DFT results

According to DD-RSH-CAM, Na2H16SO12 (P-1) (+1.5% biaxial strain in the (001) plane) has a computed direct gap E_g,dir of 10.63 eV.
According to PET-OMAD-S (machine-learned potential), Zn2Cd2STe3 (R3m, no. 160) (remark: without LO-TO splitting) has a highest Γ-point phonon frequency of 276 cm⁻¹.
Experiment gives C18H10Cl2N2O4 (P21/c) at ambient pressure a volume of 10.73 Å³/atom (300 K, diffraction). At the BEEF-vdW level, C18H10Cl2N2O4 (P2_1/c, no. 14) (at 4 GPa) shows a mean atomic volume of 9 Å³/atom.
At the SevenNet-l3i5 (machine-learned potential) level, Sr4Sb2O (I4mm, no. 107) shows an incompressibility of 37 GPa.
According to PET-OMat-S (machine-learned potential), Ba2OsN2 (I4/mmm) has an elastic constant C44 of 14.98 GPa, a Hill-averaged Poisson ratio of 0.326, a longitudinal wave speed c_L in a polycrystal of 3.586 km/s, a polycrystalline transverse sound velocity of 1.822 km/s and an elastic Debye temperature θ_D of 212.0 K.
At the GGA-PBEsol level, calcium niobium iron sulfide (Ca3NbFe2S9) (P-3m1, no. 164) (on the lattice of Sr3NbFe2S9) shows a net spin moment of 0.4 μB/atom.
According to r2SCAN meta-GGA, Hg6ZnCd5Se4Te8 (Fmm2) (+1.2% shear strain between [100] and [010]) has an E(ε) − E(0) of 0.137 meV/atom and a shear stress of 0.110 GPa.
According to GGA-PBEsol, lithium nitrate (R-3c, no. 167) (+0.5% uniaxial strain along [1-100]) has an E(ε) − E(0) of -0.002 meV/atom and a uniaxial stress (+ tensile, − compressive) of 0.457 GPa.
At the r2SCAN meta-GGA level, ordered Sn0.4375Ge0.4375Si0.125 (P3m1, no. 156) shows a mean atomic volume of 28 Å³/atom.
At the HSE06 hybrid DFT level, KTlCdSnS4 (I222) shows a computed direct gap E_g,dir of 3.573 eV.
At the r2SCAN meta-GGA level, HgCd5S3Se3 (P3m1, no. 156) shows a cell parameter a of 4.260 Å, a unit-cell edge length c of 20.84 Å, a crystallographic density D_x of 5.557 g/cm3 and a mean nearest-neighbour (NN) spacing of 2.580 Å.
Experimentally, unstrained AuCuZn2 (Fm-3m) has a volume of 14.26 Å³/atom (diffraction). According to HSE06 hybrid DFT, the Au-Cu-Zn compound AuCuZn2 (Pmmn, no. 59) (-2.4% biaxial strain in the (001) plane) has a mean atomic volume of 14 Å³/atom.